Computed values

Calculations on fct FePt (+1.5% biaxial strain in the (001) plane) with SCAN yield an average volume per atom of 14 A^3/atom. In the lab, unstrained FePt (P4/mmm) shows a volume of 13.70 Å³/atom (diffraction). With PBE+D3(BJ), we obtain for beta-CsCl (at 2 GPa) an average volume per atom of 38 A^3/atom. As measured, CsCl (Fm-3m) at ambient pressure has a volume of 43.24 Å³/atom (diffraction). Calculations on HfNb<sub>2</sub>Si<sub>6</sub> (C222) with PET-OMAD-S (machine-learned potential) yield an average volume per atom of 15 A^3/atom. Calculations on GeBiSbTe4 (I-4m2) with PBE yield an average volume per atom of 33 A^3/atom. With GFN1-xTB (tight binding), we obtain for Ga<sub>4</sub>NPAs<sub>2</sub> (R3m) an average volume per atom of 21 A^3/atom. Calculations on GaAlN2 (P3m1) (-0.8% biaxial strain in the (0001) plane) with r²SCAN yield an average volume per atom of 11 A^3/atom. Calculations on RbS4I (F-43m) with MACE-MPA-0 (machine-learned potential) yield an average volume per atom of 48 A^3/atom. With PBE, we obtain for HfWSiPd (Pmmm) (at 5 GPa) an average volume per atom of 16 A^3/atom. Calculations on Y<sub>3</sub>Sc<sub>2</sub>InN<sub>6</sub> (Cm) (-0.75% biaxial strain in the (010) plane) with PET-OMat-S (machine-learned potential) yield an average volume per atom of 13 A^3/atom. With rVV10, we obtain for ordered SnS<sub>1.5</sub>Se<sub>0.5</sub> (P3m1) an average volume per atom of 24 A^3/atom. With LDA, we obtain for PbSnSTe (R3m) (-1.5% biaxial strain in the (0001) plane) an average volume per atom of 27 A^3/atom. With SevenNet-0+D3(BJ) (machine-learned potential), we obtain for LuScAl<sub>2</sub>O<sub>6</sub> (P2<sub>1</sub>/c) an average volume per atom of 11 A^3/atom. Calculations on Na<sub>2</sub>InSn (F-43m) with r²SCAN yield an average volume per atom of 26 A^3/atom. Calculations on MnAs<sub>2</sub>FeO<sub>6</sub> (R3m) with PBE yield an average volume per atom of 13 A^3/atom. With r²SCAN, we obtain for B20 CoSi (P2<sub>1</sub>3) (+1% biaxial strain in the (001) plane) an average volume per atom of 11 A^3/atom. Calculations on ordered ZrS<sub>0.5</sub>Se<sub>1.5</sub> (P3m1) with rev-vdW-DF2 yield an average volume per atom of 25 A^3/atom. With PBE+D3(BJ), we obtain for LaCu<sub>2</sub> (P6/mmm) an average volume per atom of 20 A^3/atom. As measured, it has a volume of 20.76 Å³/atom (diffraction). With r²SCAN, we obtain for CaZn2 (P6/mmm) (-1% biaxial strain in the (0001) plane) an average volume per atom of 21 A^3/atom. With PBE, we obtain for TlBiTeSe (P4/mmm) an average volume per atom of 32 A^3/atom. With LDA, we obtain for In2ClI (Amm2) an average volume per atom of 30 A^3/atom. With PBEsol, we obtain for CoRuGeSi (P4mm) an average volume per atom of 13 A^3/atom. With PBE+D3(BJ), we obtain for MoSbF (P-6m2) an average volume per atom of 18 A^3/atom. With PBE, we obtain for ordered InAs<sub>0.25</sub>Sb<sub>0.5</sub>P<sub>0.25</sub> (Pm) an average volume per atom of 32 A^3/atom. Calculations on PdFe<sub>2</sub> (Fmmm) with PBE yield an average volume per atom of 13 A^3/atom. With PBEsol, we obtain for ZrTi6PtSi8 (Pm) (at 2.5 GPa) an average volume per atom of 15 A^3/atom. With PET-OMAD-S (machine-learned potential), we obtain for HfTiN (Cmmm) (-3% uniaxial strain along [010]) an average volume per atom of 13 A^3/atom. With PBEsol, we obtain for PdSeS (P2<sub>1</sub>/c) (remark: doubtful) an average volume per atom of 20 A^3/atom. Calculations on GaAl2As3 (Imm2) (at 3 GPa) with PBEsol yield an average volume per atom of 22 A^3/atom. With r²SCAN, we obtain for ordered PtSi<sub>0.25</sub>Ge<sub>0.75</sub> (Pm) an average volume per atom of 16 A^3/atom. Calculations on ordered Sn<sub>0.25</sub>Ge<sub>0.25</sub>Si<sub>0.5</sub>O<sub>2</sub> (Pm) (+1.6% uniaxial strain along [001]) with PBEsol yield an average volume per atom of 9 A^3/atom. With rev-vdW-DF2, we obtain for ordered SnTe<sub>1.5</sub>S<sub>0.5</sub> (Cm) an average volume per atom of 29 A^3/atom. Calculations on 2H-WSe<sub>2</sub> with r²SCAN+rVV10 yield an average volume per atom of 21 A^3/atom. Experiment gives WSe2 (P63/mmc) a volume of 20.15 Å³/atom (diffraction).